First-principles data

Be2C (Fm-3m) by DFT-LDA => volume per atom 6.5 Å^3/atom; vs experiment: volume 6.77 Å³/atom (diffraction)
phosphorus pentaselenide (P2Se5) (P21/c) by vdW-DF2 => volume per atom 30.8 Å^3/atom; vs experiment: volume 26.97 Å³/atom (295 K, diffraction)